* orthorhombic Pb3ZrTi2O9 (space group Pmm2), +3% isotropic strain within the (010) plane: DFT-r2SCAN lattice parameter along the a axis 4.098 Å, b lattice parameter 11.59 Å, ρ 7.484 g/cm3, average nearest-neighbor distance 2.020 Å, shortest center-to-vertex distance in the O coordination polyhedron 1.744 Å, longest O bond length in the first coordination shell 2.099 Å
* Sc2GaAlO6 (space group Cm): DFT-PBE E_form -2.88 eV/atom
* monoclinic Sc4YInN6 (space group Pm): DFT-PBEsol avg. NN distance at the Y site (6 neighbors) 2.347 Å
* Zn2SSe (space group P-4m2): DFT-PBE ρ 4.596 g/cm3, average nearest-neighbor distance 2.400 Å
* hcp Ir (space group P63/mmc): GFN1-xTB (tight binding) (remark: without LO-TO splitting) ω_max(Γ) 104 cm^-1
* SnCdZn2O4 (space group Pm): DFT-PBE (remark: doubtful: it includes the strain energy of another functional's geometry) E_form -1.16 eV/atom
* Ga2Al2N3As (space group Pm), -1% uniaxial strain along [100]: PET-OMAD-S (machine-learned potential) V/N 13.3 A^3/atom
* cubic CuMg (space group Pm-3m): PET-OMat-S (machine-learned potential) E_form -0.09 eV/atom
* triclinic Hf3ZrO8 (space group P-1): revTPSS calculated band-gap energy 4.52 eV
* monoclinic Ga3AlAs2Sb2 (space group Cm): DFT-HSE06 calculated band-gap energy 1.00 eV
* rhombohedral Sc3AlN4 (space group R-3m), +0.75% isotropic strain within the (10-10) plane: PET-MAD-S 1.6+D3(BJ) (machine-learned potential) E_strain 1.793 meV atom⁻¹, mean biaxial stress (tension positive) 3.641 GPa
* orthorhombic FeSeS (space group Pmn21), -1.2% isotropic strain within the (100) plane: DFT-HSE06 calculated Eg (direct) 2.291 eV
* Ge4SeTe3 (space group P4/mmm): MACE-MPA-0 (machine-learned potential) E_form -0.11 eV/atom
* rhombohedral B2NP (space group R3m): DFT-r2SCAN hole effective mass (harmonic mean over directions) 0.286 m0
* orthorhombic P2WO8 (space group Pnnm): PET-OMat-S (machine-learned potential) softest optical mode frequency at q = 0 (negative if unstable) 61.63 cm^-1
* rhombohedral LiScS2 (space group R-3m): DFT-PBE (remark: without LO-TO splitting) ω_max(Γ) 367 cm^-1
* orthorhombic Cd5Ga3 (space group Pmmm), ε_biax = +3% in the (010) plane, all other strains zero: DFT-PBEsol average nearest-neighbor distance 3.053 Å, shortest center-to-vertex distance in the Ga coordination polyhedron 3.037 Å, longest Ga bond length in the first coordination shell 3.444 Å
* orthorhombic In6P5As (space group C222): GFN1-xTB (tight binding) B0 65 GPa
* monoclinic Mg2GeSiN4 (space group Pc): DFT (LDA) E_form -1.33 eV/atom
* tetragonal FePtCo6 (space group P4/mmm): BLYP (remark: doubtful: it includes the strain energy of another functional's geometry) E_form 0.06 eV/atom
* tetragonal LiLaSb2 (space group P4/nmm), -1.5% isotropic strain within the (001) plane: DFT-PBEsol lattice parameter along the a axis 4.276 Å, lattice constant c 11.10 Å, ρ 6.373 g/cm3, average nearest-neighbor distance 2.957 Å, shortest center-to-vertex distance in the La coordination polyhedron 3.238 Å, longest La bond length in the first coordination shell 3.633 Å
* rhombohedral Fe2CO (space group R-3m), (11-20)-layered antiferromagnetic order: DFT-PBEsol (remark: doubtful: it includes the strain energy of another functional's geometry) energy relative to the ferromagnetically initialized state 59.98 meV per Fe atom
* rock salt indium(III) nitride (space group Fm-3m): rVV10 V/N 13.2 A^3/atom; vs expt.: InN (P63mc): volume = 15.39 Å³/atom (diffraction)
* rutile niobium dioxide: DFT (LDA) average DOS within approximately ±0.2 eV of the Fermi level 0.518 states/eV per atom
* cubic Ba2SnTiO6 (space group Fm-3m): DFT-PBE lattice parameter along the a axis 8.198 Å, ρ 6.478 g/cm3, average nearest-neighbor distance 2.187 Å, shortest center-to-vertex distance in the Ti coordination polyhedron 1.996 Å, longest Ti bond length in the first coordination shell 1.996 Å
* gallium antimonide, cell parameters taken from InSb: PET-MAD-S 1.6 (machine-learned potential) Hill-averaged shear modulus GH 25.29 GPa, polycrystalline Young's modulus (Hill) 56.23 GPa, second-order elastic constant C11 51.14 GPa, second-order elastic constant C12 10.63 GPa, second-order elastic constant C44 29.34 GPa, Poisson's ratio (Voigt–Reuss–Hill average) 0.112; vs expt.: unstrained GaSb (phase not stated): shear modulus = 34.2 GPa (isotropic average); unstrained GaSb (sphalerite, F-43m): Poisson's ratio = 0.3; unstrained GaSb (zincblende, F-43m): Young's modulus = 88 GPa (isotropic polycrystal average)
* RuCoNi (space group I4mm): WC average DOS within approximately ±0.2 eV of the Fermi level 1.428 states/eV per atom, average Fermi velocity 2.973 10⁵ m/s, spin polarisation in the vicinity of the Fermi level -3.85 %, largest single-site spin moment (m_max) 0.851 μB
* cubic mercurous oxide (space group Pn-3m): DFT-PBEsol average DOS within approximately ±0.2 eV of the Fermi level 0.213 states/eV per atom
* titanium mononitride, ε_biax = +3% in the (110) plane, all other strains zero: GFN1-xTB (tight binding) softest optical mode frequency at q = 0 (negative if unstable) 217.3 cm^-1
* orthorhombic GeSi5 (space group Pmma), under uniaxial strain of -2.4% in the [010] direction: GFN1-xTB (tight binding) (remark: doubtful: the gap is so narrow that the bands may be inverted) hole effective mass (harmonic mean over directions) 0.279 m0
* CsO (space group Immm), on the lattice of RbO: DFT-PBE softest optical mode frequency at q = 0 (negative if unstable) 80.60 cm^-1
* HfSnS2Se2, 2D slab, εyy = +3%, other strain components zero, y in-plane and ⊥ shortest lattice vector: PBE+SOC (remark: doubtful) work function φ 5.80 eV